First-principles data

rutile O2Sn (P4_2/mnm) (under biaxial strain of +1.5% in the (100) plane) was studied in r2SCAN, where its volume per atom equals 12 A^3/atom. Experiment gives unstrained O2Sn (P42/mnm) a volume of 11.97 Å³/atom (diffraction).
Within PBEsol, α-O3SiSr (under biaxial strain of -1.5% in the (010) plane) is found to have a volume per atom of 15 A^3/atom. As measured, unstrained O3SiSr (C2/c) has a volume of 14.87 Å³/atom (293 K, diffraction).
Within WC, AlGeMn (I4mm) is found to have a volume per atom of 13 A^3/atom. In the lab, AlGeMn (P4/nmm) shows a volume of 15.15 Å³/atom (diffraction).
TaWTi2C4 (C2/m) was studied in PBEsol, where its volume per atom equals 10 A^3/atom.
Within PET-OMat-S (machine-learned potential), Ag4Au5Zn (P2/m) is found to have a volume per atom of 18 A^3/atom.
Ru3Co2Ga5 (R-3m) was studied in MACE-MPA-0 (machine-learned potential), where its volume per atom equals 13 A^3/atom.
Within PBEsol, Na2AlBSe4 (I-4) is found to have a volume per atom of 23 A^3/atom.
Within HSE06, ordered Mg0.875Zn0.125 (P-6m2) (uniaxial [1-100] strain of +0.5%) is found to have a volume per atom of 22 A^3/atom.
CoRu2Sb (Fm-3m) was studied in PBEsol, where its volume per atom equals 14 A^3/atom.
ordered Mg0.5Hg0.25Zn0.25S (R3m) (30% unlike-species pairs, R3m ordering) was studied in HSE06, where its volume per atom equals 23 A^3/atom.
Within PBEsol, CsCl-type LaMg is found to have a volume per atom of 30 A^3/atom. Experiment gives LaMg (Pm-3m) a volume of 31.17 Å³/atom (diffraction).
Within rMS-RPBEl, Cr5Rh (P4/mmm) (remark: doubtful) is found to have a volume per atom of 13 A^3/atom.